| compound | space group | system | observed | functional | result |
|---|---|---|---|---|---|
| tetragonal Mn5N2 | I4/mmm | - | - | r²SCAN | calculated band gap 0.00 eV |
| tetragonal FeO | P4/nmm | - | FeO (R-3m): volume 10.07 Å³/atom (8 K, diffraction) | PBE | volume 9.8 Å³/atom |
| ThIrSi | I41md | - | - | r²SCAN | formation energy -1.09 eV/atom |
| tetragonal UPt2Si2 | P4/nmm | - | - | PBEsol | magnetic moment 0.00 μB/atom |
| LiOCN | Cm | - | - | r2SCAN+rVV10 | formation energy -1.10 eV/atom |
| cubic CsSrCl3 | - | ISPIN = 1 | - | r²SCAN | density 2.98 g/cm³; cohesive energy 3.89 eV/atom |
| trigonal HfTi2O6 | P312 | - | - | r2SCANh | calculated least direct gap 3.27 eV; density 6.35 g/cm³; energy above competing phases 172 meV/atom |
| rhombohedral CaEu4N3 | R-3m | - | - | r²SCAN | formation energy -0.98 eV/atom |
| monoclinic CaLa2SnO6 | P21/c | - | - | PBE | density 6.02 g/cm³; energy above competing phases 10 meV/atom; cohesive energy 6.06 eV/atom |
| monoclinic CsIn4S5 | C2/m | - | - | r²SCAN | density 4.63 g/cm³; cohesive energy 3.34 eV/atom |
| Ca2CdAs2 | Cmc21 | - | band gap 1.0 eV (UV/vis absorption) | HSE06 | calculated band gap 1.55 eV |
| TiOF2 | P3121 | - | - | HSE06 | calculated least direct gap 4.69 eV |
| orthorhombic UCoB4 | Pbam | ISPIN = 1 | - | r²SCAN | volume 9.3 Å³/atom |
| tetragonal BaCuTeF | P4/nmm | - | - | r2SCAN+rVV10 | density 6.40 g/cm³; energy above competing phases -13 meV/atom; cohesive energy 4.60 eV/atom |
| orthorhombic Fe2OF4 | Amm2 | - | - | r2SCAN+U | density 3.61 g/cm³; energy above competing phases 65 meV/atom |
| Fe3Si | P63/mmc | - | Fe3Si (D0_3, Fm-3m): density 7.182 g/cm³ (X-ray) | r²SCAN | density 7.09 g/cm³; cohesive energy 4.82 eV/atom; states at Fermi level 0.56 per eV per atom |
| Cr3MnB2 | F222 | - | - | r²SCAN | volume 9.3 Å³/atom |
| monoclinic BiTh3Se4Cl | Pm | - | - | HSEsol | formation energy -1.80 eV/atom |
| trigonal ordered Sn2.5Ge0.5As2 | P3m1 | - | - | r²SCAN | density 5.42 g/cm³; cohesive energy 3.19 eV/atom; states at Fermi level 0.01 per eV per atom |
| cubic Na2PtH6 | Fm-3m | - | - | r²SCAN | density 4.30 g/cm³; energy above competing phases -87 meV/atom; cohesive energy 2.86 eV/atom |
| tetragonal SrGdRu4P4 | P4/mmm | - | - | r²SCAN | largest atomic moment 7.06 μB; magnetisation 0.00 T; size of the spin polarisation at Fermi level 0.0 %; lead of parallel spins over the best other order -1 meV per magnetic atom |
| trigonal CrV3AsSe3 | P3m1 | - | - | r²SCAN | lead of parallel spins over the best other order -170 meV per magnetic atom |
| rhombohedral CaEu2(BO3)2 | R-3m | - | - | r²SCAN | magnetic moment 1.27 μB/atom |
| KSc2PS2 | R-3m | - | - | HSE06 | calculated least direct gap 2.18 eV |
| monoclinic ordered Cs0.2Rb0.8F | C2/m | - | - | r2SCAN+rVV10 | volume 22.7 Å³/atom |
| rhombohedral Sc3AlO6 | R-3 | - | - | r²SCAN | density 3.90 g/cm³; energy above competing phases -1 meV/atom; cohesive energy 6.99 eV/atom |
| tetragonal Cs2AuBr | P4/mmm | - | - | HSE06 | calculated least direct gap 3.20 eV |
| cubic Ba2TaMoO6 | Fm-3m | - | - | PET-OMat, harmonic (on a structure that the potential relaxed and DFT didn't) | lowest optical phonon at Γ (negative if imaginary) by a learned potential 91 cm⁻¹; highest phonon at Γ without the LO shift by a learned potential 798 cm⁻¹; lowest phonon among the waves that double the cell (negative if imaginary) by a learned potential 79 cm⁻¹; most imaginary phonon (negative, or 0 if there is none) by a learned potential 0 cm⁻¹; top of the phonon spectrum by a learned potential 806 cm⁻¹; mean phonon frequency by a learned potential 291 cm⁻¹ |
| orthorhombic PrNiGe2 | Cmcm | - | - | PBE | shear modulus 48.1 GPa; Young's modulus 123 GPa |
| tetragonal SrAgGe3 | I4mm | - | - | r²SCAN | formation energy -0.28 eV/atom |
| tetragonal RbO3 | I4/mcm | - | - | r²SCAN | volume 18.8 Å³/atom |
| tetragonal ordered K0.5Na0.5F | I41/amd | - | - | HSE06 | magnetic moment 0.00 μB/atom |